Simulation summary

HSEsol gives Pb4SSe2Te (Pmm2) (-1.5% biaxial strain in the (001) plane) a calculated band gap of 0.47 eV.
PBE+D3(BJ) predicts that CuBiSe₂ (Pmmn) ((010) biaxial strain, ε = +2.4%) has a volume of 23.5 Å³/atom.
DFT-PBE gives InGa2AlO6 (Cm) (-2% uniaxial strain along [100]) a hole mass (harmonic mean over directions) of 2.872 m_e, an energy relative to the unstrained cell of 2.042 meV/atom and a uniaxial stress, positive in tension of -2.634 GPa.
SevenNet-l3i5 (machine-learned potential) gives CoNi₂B₃ (Amm2) ((001) biaxial strain, ε = +3%) a volume of 8.2 Å³/atom.
DFT-r2SCAN predicts that SrAl₂ZrO₆ (R32) has a calculated smallest direct gap of 3.991 eV.
GFN1-xTB (tight binding) gives PbSi₃C₂Ge₂ (P3m1) (remark: without LO-TO splitting) a highest zone-center phonon frequency of 657 cm-1.
DFT-PBEsol predicts that Ba₂AlTaO₆ (P4/mmm) ((100) biaxial strain, ε = +2%) has a volume of 13.1 Å³/atom.
DFT (LDA) gives NiAgIn3 (P3m1) (-0.5% biaxial strain in the (10-10) plane) a density of states within about 0.2 eV of the Fermi level of 0.284 states/eV per atom.
DFT-PBE predicts that Li₂TlPb (Fm-3m) has a bulk modulus of 30 GPa.
DFT-PBE predicts that InBP₂ (P-4m2) has a density of 4.301 g/cm³, a mean distance to the nearest neighbour of 2.190 Å, a lattice constant a of 3.596 Å, a lattice constant c of 5.601 Å and a mean distance from the In site to its 4 nearest neighbours of 2.507 Å.
DFT-PBEsol gives Li₂HfWO₆ (P4/m) an elastic constant C33 of 485.0 GPa and an elastic constant C44 of 60.23 GPa.
DFT (LDA) predicts that Cd2ZnTe3 (P3m1) has a volume of 31.4 Å³/atom.
DFT-PBEsol predicts that HfZr₄TiN₆ (Pm) has a lattice constant a of 5.511 Å, a lattice constant b of 3.175 Å, a lattice constant c of 7.781 Å, a density of 8.238 g/cm³, a mean distance to the nearest neighbour of 2.216 Å and a β of the conventional cell of 90.09 °.
DFT-PBEsol gives a freestanding sheet of BiAs₃Se₃Te₃ a calculated band gap of 0.54 eV.
revPBE gives Ba₂TiSnO₆ (Fm-3m) a volume of 14.2 Å³/atom.
DFT-PBEsol predicts that GaInN₂ (P4/mmm) has a density of 7.883 g/cm³, a mean distance to the nearest neighbour of 2.234 Å, a lattice constant a of 3.166 Å, a lattice constant c of 4.468 Å and a mean distance from the Ga site to its 6 nearest neighbours of 2.237 Å.
DFT-PBEsol gives TaNbP₂ (C2) a formation energy of -1.06 eV/atom.
PW91 gives zinc-blende ZnSe (F-43m) a shear modulus (Hill average) of 27.76 GPa, a Young's modulus (Hill average) of 71.79 GPa, an elastic constant C11 of 81.21 GPa, an elastic constant C12 of 46.23 GPa and an elastic constant C44 of 37.82 GPa. Measurements on ZnSe (F-43m) find a shear modulus of 28.5 GPa (polycrystal), a Young's modulus of 70 GPa (polycrystal, CVD), a C11 of 90 GPa (cubic), a C12 of 48.8 GPa (cubic ZnS structure) and a C44 of 44 GPa (cubic, 293 K).
HSE03 predicts that GeGa₃SbS₇ (P3m1) has a calculated band gap of 0.00 eV.
GW (G₀W₀@PBE) predicts that ScInN₂ (P4/mmm) has a calculated band gap of 1.02 eV.
PET-OMat-S (machine-learned potential) predicts that VMoN₂ (P4/mmm) (at 3 GPa) has a volume of 9.4 Å³/atom.
DFT (LDA) gives Na₂ClBr (R-3m) (constrained to the Ag₂ClBr lattice) a bulk modulus of 43 GPa.
HSE06@PBE gives Ge₂SbS₂I₃ (Cmcm) (at 1 GPa) a calculated smallest direct gap of 1.367 eV.
TPSS gives Nb₃MoS₈ (R3m) (remark: doubtful) a density of states within about 0.4 eV of the Fermi level of 0.558 states/eV per atom.
GFN1-xTB (tight binding) gives wurtzite GaAs (P6₃mc) ([11-20] axis strained by +3.6%, remaining dimensions unchanged) an energy relative to the unstrained cell of 8.886 meV/atom and a uniaxial stress, positive in tension of 3.167 GPa.
r2SCAN+rVV10 predicts that Sr2ZrNbO6 (P4/mmm) has a volume of 13.6 Å³/atom.
DFT-PBEsol gives PtFe (P4/mmm) (on the lattice of NiFe) a mean distance to the nearest neighbour of 2.474 Å and a mean distance from the Pt site to its 12 nearest neighbours of 2.480 Å.
DFT-HSE06 gives a freestanding sheet of MoS₂ (uniaxially strained by +2% along a shortest lattice vector, transverse dimensions unchanged) a calculated smallest direct gap of 2.016 eV.
SevenNet-l3i5+D3(BJ) (machine-learned potential) gives Sn3S5Se (P3m1) (-1.5% uniaxial strain along [0001]) a volume of 22.9 Å³/atom.
DFT-r2SCAN predicts that V₂InC (P6₃/mmc) has a lattice constant a of 3.008 Å, a lattice constant c of 13.54 Å, a density of 7.160 g/cm³, a mean distance to the nearest neighbour of 2.250 Å, a shortest distance from In to its first shell of neighbours of 2.907 Å and a longest distance from In to its first shell of neighbours of 3.008 Å.
SevenNet-0 (machine-learned potential) gives RbAgF3 (Pm-3m) a volume of 17.4 Å³/atom. When RbAgF3 (I4/mcm) is measured, the volume is 16.94 Å³/atom (diffraction).
DFT-r2SCAN gives SnGeS₃Se (Ima2) (remark: doubtful) a hole mass (harmonic mean over directions) of 0.684 m_e.